First-principles data

Formula & Symmetry & System & Method & Remark & Result & measured \\
\hline
V2WS4Te2 & P3m1 & - & PET-OMat-S (machine-learned potential) & doubtful: it includes the strain energy of another functional's geometry & formation energy -0.55 eV per atom & - \\
NbCo3NiAg & R3m & - & HSE & - & net magnetic moment 0.82 μB per atom & - \\
Ba2HgAs2 & Cmc21 & -1.6% biaxial strain in the (001) plane & GW (G0W0 from r²SCAN) & - & computed band gap 0.55 eV & - \\
Al3PAs2 & P-3m1 & - & HSE & - & volume 17.3 Å³ per atom & - \\
YPd4Cu2Al & R-3m & - & PET-OMAD-S (machine-learned potential) & - & lowest optical phonon at the zone centre (negative if imaginary) 76.81 cm⁻¹ & - \\
Ca2AlTaO6 & Fm-3m & - & HLE17 & doubtful & hole mass (harmonic mean over directions) 1.341 m_e & - \\
CrMnPt$_4$Al$_2$ & P4/mmm, No. 123 & - & SevenNet-l3i5 (machine-learned potential) & not the ground state & volume 14.7 Å³ per atom & - \\
Fe$_4$CoNi$_{15}$ & P4/mmm, No. 123 & -3% strain along [110], no Poisson relaxation & HSE & - & computed band gap 0.00 eV & - \\
BaMoF$_6$ & R$\bar{3}$, No. 148 & sheared by +2.25% between the [11$\bar{2}$0] and [0001] axes & r²SCAN & - & net magnetic moment 0.25 μB per atom & - \\
HfZrMoTiO$_8$ & P222, No. 16 & under uniaxial strain of +1.6% in the [010] direction & LDA & - & net magnetic moment 0.16 μB per atom & - \\
SrIn$_2$SnO$_6$ & R$\bar{3}$, No. 148 & - & r²SCAN & - & elastic constant C33 119.7 GPa; elastic constant C44 31.47 GPa; Poisson's ratio (Hill average) 0.277; longitudinal speed of sound in a polycrystal 5.397 km/s; transverse speed of sound in a polycrystal 2.997 km/s; elastic Debye temperature 397.3 K & - \\
SrCa$_2$Sn$_4$ & Immm, No. 71 & - & GGA-PBEsol & - & elastic Debye temperature 195.7 K & - \\
C$_{10}$H$_6$Se$_2$ & P$\bar{1}$, No. 2 & fixed C$_{10}$H$_6$S$_2$ cell & HSE06+D3 & - & computed band gap 3.06 eV & - \\
HfO$_3$ & Cmcm, No. 63 & (010) in-plane biaxial strain of -0.5% & rev-vdW-DF2 & - & mean electron effective mass 0.98 electron masses & - \\
Sc$_3$Ni$_2$Cu & P$\bar{3}$m1, No. 164 & biaxially strained by -2.4% in the (0001) plane, cell otherwise fixed & r²SCAN & - & mean distance to the nearest neighbour 2.686 Å; shortest distance from Cu to its first shell of neighbours 2.688 Å; longest distance from Cu to its first shell of neighbours 2.787 Å & - \\
ZnSe & - & - & r²SCAN & - & volume 22.7 Å³ per atom & volume 22.55 Å³/atom (diffraction) \\
AgAuNiSn & P3m1, No. 156 & P = 5 GPa & HSEsol & - & density of states within about 0.2 eV of the Fermi level 0.261 states/eV per atom & - \\
Ba$_4$PtSI$_2$ & P2/m, No. 10 & - & HSE & doubtful: it includes the strain energy of another functional's geometry & formation energy -1.61 eV per atom & - \\
CaGaSn & P63/mmc & - & LDA & doubtful & density of states within about 0.4 eV of the Fermi level 0.182 states/eV per atom & - \\
MnCo$_2$Bi$_3$S$_6$ & C2/m, No. 12 & - & GGA-PBEsol & - & density of states within about 0.4 eV of the Fermi level 0.532 states/eV per atom; spin polarisation near the Fermi level -40.50 %; largest spin moment on one atom 2.203 μB & - \\
C11H17NO3 & P1 & at 2 GPa & HSE06+BSE & - & binding energy of the lowest direct exciton 1.798 eV; energy of the lowest bright exciton 4.196 eV; refractive index at 589 nm with excitons 1.784 & - \\
Ca$_3$CdO & Pm$\bar{3}$m, No. 221 & - & GGA-PBEsol & doubtful & shear modulus (Hill average) 32.46 GPa; Young's modulus (Hill average) 80.22 GPa; elastic constant C11 78.34 GPa; elastic constant C12 36.70 GPa; Poisson's ratio (Hill average) 0.236; longitudinal speed of sound in a polycrystal 5.056 km/s & - \\
LuMgF$_5$ & C2/c, No. 15 & - & GGA-PBEsol & - & volume 13.7 Å³ per atom & - \\
CoPt6Fe5 & Cmmm & - & GGA-PBEsol & - & volume 13.3 Å³ per atom & - \\
GeSi$_5$ & P2/c, No. 13 & (001) in-plane biaxial strain of +2% & MS2 & - & computed smallest direct gap 0.687 eV & - \\
BiNbO4 & C2/c & -1.5% biaxial strain in the (010) plane & HSE & - & computed smallest direct gap 3.818 eV; energy relative to the unstrained cell 6.077 meV/atom; mean in-plane stress, positive in tension -4.752 GPa & unstrained BiNbO4 (P-1): band gap 3.36 eV (powder, diffuse reflectance) \\
AgAlS$_2$ & R3m, No. 160 & - & HSEsol & - & mean electron effective mass 0.20 electron masses & - \\
Ga$_3$Al$_2$P$_4$As & R3m, No. 160 & (0001) in-plane biaxial strain of +1.5% & GGA-PBEsol & - & hole mass (harmonic mean over directions) 0.228 m_e; energy relative to the unstrained cell 5.098 meV/atom; mean in-plane stress, positive in tension 2.661 GPa & - \\
Pb4SnSe2Te3 & I4mm & - & r²SCAN+rVV10 & doubtful: the gap is so narrow that the bands may be inverted & mean electron effective mass 1.00 electron masses & - \\
SBr$_3$ & Cm, No. 8 & - & TASK & doubtful & mean electron effective mass 2.30 electron masses & - \\
PtNi$_2$Cu$_3$ & Amm2, No. 38 & - & PET-OMat-S (machine-learned potential) & - & bulk modulus 178 GPa & - \\
Ge$_2$STe & R3m, No. 160 & (0001) in-plane biaxial strain of -0.75% & GGA-PBEsol & - & energy relative to the unstrained cell 1.002 meV/atom; mean in-plane stress, positive in tension -0.869 GPa & - \\